At the PET-OMat-S (machine-learned potential) level, GdPtHgAg (F-43m) shows a lowest zone-center optical phonon frequency (negative if imaginary) of 50.37 cm⁻¹. At the PBE level, In3P2As (P63mc) (remark: doubtful: it includes the strain energy of another functional's geometry) shows an energy relative to the P3m1 ordering with 33% unlike pairs of 0.056 meV per atom. At the PET-MAD-S 1.6+D3(BJ) (machine-learned potential) level, ordered In0.4Ga0.6As (C2) shows a G_Hill of 34.57 GPa, a Hill-averaged Young's modulus of 87.28 GPa, a Poisson's ratio from the Hill-averaged bulk and shear moduli of 0.263, an empirical-model Hv of 5.220 GPa, a longitudinal wave velocity of the polycrystalline aggregate of 4.417 km s⁻¹ and a transverse elastic wave velocity in the polycrystal of 2.506 km s⁻¹. At the r2SCAN level, HfZr2TiN4 (Imma) (Imma order with 62% unlike pairs) shows a calculated band gap of 0.0 eV. According to PBEsol, ThCr2Si2-type LaCo2P2 (using the SrCo2P2 cell parameters) has a density of states within about 0.2 eV of the Fermi energy of 0.758 states/eV per atom, a spin polarization near the Fermi level of 30.99 % and a maximum spin magnetic moment on a single atom of 0.313 Bohr magnetons. As measured, unstrained LaCo2P2 (tetragonal, I4/mmm) has an ordered moment of 0.4 μB (for Co). At the PBE level, PtTe2 (platinum ditelluride) (P-3m1) shows an a-axis lattice constant of 4.086 Å, a unit-cell parameter c of 5.382 Å, a calculated density of 9.606 g/cm³, an avg. NN distance r_NN of 2.724 Å, a d_min(Pt–first shell) of 2.724 Å and a longest center-to-vertex distance in the Pt coordination polyhedron of 2.724 Å. When it is measured, a = 4.018, c = 5.212 Å (CdI2 type) and the density is 9.8 g/cm³ (CdI2 type, single crystal, slightly Pt-deficient, trace S, hydrostatic weighing). At the GFN1-xTB (tight binding) level, GeSi2N4 (P21/m) (ε_[001] = -0.5%, uniaxial) shows an electron effective mass m* of 1.08 m₀. At the PBEsol level, ordered Ba0.5Sr0.5Si2 (I-4m2) ((001)-plane biaxial strain: +1.5%) shows a density of states within about 0.2 eV of the Fermi energy of 0.308 states/eV per atom, a total energy per atom referenced to zero strain of 3.433 meV per atom and a mean in-plane stress σ_∥ (positive = tensile) of 1.550 GPa.